According to GW (G0W0@PBE), ordered Ge₀.₅Si₀.₅O₂ (Cmmm, orthorhombic) (+3% shear strain between [001] and [010]) has a calculated E_g (direct) of 5.034 eV.

According to PBEsol, LiZnH₂ (P4/mmm, tetragonal) has a DOS within ~0.2 eV of E_F of 0.155 states/eV per atom and a mean Fermi speed of 9.136 10⁵ m/s.

According to r²SCAN, ordered Ga₀.₅Al₀.₅P (P3m1, trigonal) (at 8 GPa) has a volume change of -7.302 %.

At the r²SCAN level, TaIrO4 (Cmmm) (remark: without LO-TO splitting) shows a highest phonon wavenumber at q = 0 (without LO–TO splitting) of 752 cm⁻¹.

In the lab, unstrained CdSe (phase not stated) shows a zone-centre TO phonon of 20.9 meV (mode labelled Gamma15). At the PBEsol level, rock-salt CdSe (+1.2% uniaxial strain along [111]) (remark: without LO-TO splitting) shows a highest phonon wavenumber at q = 0 (without LO–TO splitting) of 104 cm⁻¹.

As measured, unstrained RuAl (Pm-3m) has a volume of 13.39 Å³/atom (diffraction). According to PBEsol, B2 RuAl (Pm3̄m, cubic) (+2.4% biaxial strain in the (001) plane) has a mean atomic volume of 13.5 Å3/atom.

At the LDA level, CdMnSe2 (R-3m) (+2.4% biaxial strain in the (0001) plane) shows a net magnetic moment μ of 0.00 μ_B/atom.

When NiWO4 (P2/c) is measured, the ordered moment is 2.25 μB (for Ni, by neutron diffraction, on a single crystal). At the BLYP level, NiWO4 (P2/c) (+2% uniaxial strain along [100]) (remark: not the ground state) shows a largest single-site spin moment (m_max) of 1.563 μ_B.